With DFT-PBEsol, we obtain for the (110) face of L10 FePt in P4/mmm (7.6 Å slab) a total magnetic moment per atom of 1.68 μB/atom.

Experimentally, Cu2MnSn (Fm-3m) has a saturation moment per atom of 1.028 μB (saturation magnetisation). Calculations on Cu₂MnSn in Cmcm with DFT-r2SCAN yield a total magnetic moment per atom of 0.94 μB/atom.

With DFT-PBE, we obtain for the (11-20) surface of TiAlO3 in R-3 (9.9 Å film) a total magnetic moment per atom of 0.20 μB/atom.

With DFT-PBE, we obtain for InGaCuO₄ in R3m a total magnetic moment per atom of 0.14 μB/atom.

With DFT-PBEsol, we obtain for the (100) face of CoPd in Pmmn (6.6 Å slab) a total magnetic moment per atom of 1.14 μB/atom.

With DFT-PBE, we obtain for the (001) face of FeCo₄ in Immm (6.3 Å slab) a total magnetic moment per atom of 1.94 μB/atom.

With DFT-r2SCAN, we obtain for the (112̄0) face of FeCoNi in P3m1 (3.7 Å slab) a total magnetic moment per atom of 1.93 μB/atom.

With optB86b-vdW, we obtain for TaTiNb₂O₈ in Pmmm a total magnetic moment per atom of 0.06 μB/atom.

With DFT-PBE, we obtain for a (111)-oriented film of Co (t ≈ 8 Å, outermost Co atoms replaced with Rh) a total magnetic moment per atom of 1.22 μB/atom.

Calculations on the (001) face of EuTe in Fm3̄m (9.6 Å slab) with DFT-PBEsol yield a total magnetic moment per atom of 3.50 μB/atom.

Calculations on BaSrCoMnO₅ in Pmmm with LDA+U yield a total magnetic moment per atom of 0.67 μB/atom.

Calculations on the (010) face of TiVO₄ in Cmmm (13.2 Å slab) with vdW-DF2 yield a total magnetic moment per atom of 0.17 μB/atom.